D022 niobium trialuminide (space group I4/mmm)
functional: r2SCAN+D4
volume: 16 Å³ per atom

cubic barium (Ba) (space group Im3̄m)
functional: r²SCAN
lattice constant a: 5.071 Å
measured: a = 5.019 Å (bcc, 293 K)

MgIn2S4 (space group Imma)
functional: BLYP
formation energy: -0.9 eV per atom

NaCl-type rubidium iodide
functional: PBE+D3
isotropic shear modulus: 5.29 GPa
isotropic Young's modulus: 13.7 GPa
isotropic Poisson's ratio: 0.298
elastic constant C11: 29.5 GPa
elastic constant C12: 2.3 GPa
elastic constant C13: 2.3 GPa
measured: shear modulus = 5 GPa, Young's modulus = 13 GPa (polycrystal, 298 K), Poisson's ratio = 0.303 (isotropic average of measured elastic constants), C11 = 25.6 GPa (rock-salt, single crystal, 300 K), C12 = 3.7 GPa (295 K)

Tb4GaSbS9 (space group Aea2)
functional: r2SCAN0
volume: 22 Å³ per atom
measured: volume = 21.94 Å³/atom (293 K, diffraction)

tetragonal CsPb2Br5 (space group I4/mcm)
functional: r2SCAN-L
formation energy: -1.3 eV per atom

chalcocyanite (copper sulfate)
functional: HSE06+D3
volume: 11 Å³ per atom
measured: volume = 11.36 Å³/atom (diffraction)

spinel CuV₂S₄
functional: r²SCAN
formation energy: -1.0 eV per atom

alpha-lithium orthoborate
functional: r2SCANh
theoretical least direct gap: 7.08 eV

perovskite neodymium scandate
functional: PBE+D3
bulk modulus: 166 GPa

211 MAX phase chromium aluminum carbide
functional: PBE+D3
remark: in its own antiferromagnetic order
magnetic moment: 0.0 μB per atom

Sr2Bi2O5 (space group Pnma), on the r2SCAN structure
functional: r2SCANh
theoretical band gap: 3.3 eV

brown phase BaNd₂CuO₅
functional: HSE06
static dielectric constant: 23
measured: static permittivity = 17.6 (ceramic, microwave frequency (GHz))

AuSe (space group C2/m)
functional: RPBE
remark: it relaxed far from the starting structure
volume: 41 Å³ per atom
measured: volume = 23.02 Å³/atom (diffraction)

xenotime thulium phosphate
functional: PBE
formation energy: -3.0 eV per atom
measured: formation enthalpy = -1965 kJ/mol (powder, 298.15 K, oxide-melt solution calorimetry)

cubic Ru₂VSi (space group Fm3̄m)
functional: r²SCAN
volume: 13 Å³ per atom

C15 CePt₂
functional: RPBE
spin moment of Ce: 0.85 μB

monoclinic CaTe₂O₅ (space group P2₁/c)
functional: r2SCAN0
static dielectric constant: 12
measured: CaTe2O5 (phase not stated): static permittivity = 19.3 (ceramic, at 10 GHz)

orthorhombic bismuth selenoiodide (BiSeI) (space group Pnma), cell and ions relaxed in r2SCAN+rVV10
functional: QSGW
theoretical band gap: 2.6 eV
measured: optical gap = 1.32 eV (light polarised E perpendicular to c)

Heusler Co2TiAl (space group Fm-3m)
functional: MS2
formation energy: -0.7 eV per atom
measured: formation enthalpy = -220 kJ/mol, or -0.57 eV/atom (powder, 298 K, high-temperature direct synthesis calorimetry)

c-boron phosphide, geometry optimized with r2SCAN
functional: PBE0
theoretical band gap: 2.6 eV
measured: band gap = 2.0 eV (300 K)

CsCl-type TmAu (space group Pm-3m)
functional: LDA
volume: 21 Å³ per atom
measured: volume = 21.73 Å³/atom (diffraction)

monoclinic Fe₄Al₁₃
functional: r²SCAN
volume: 14 Å³ per atom

orthorhombic PdSe2 (space group Pbca)
functional: PBE+D3
formation energy: -0.3 eV per atom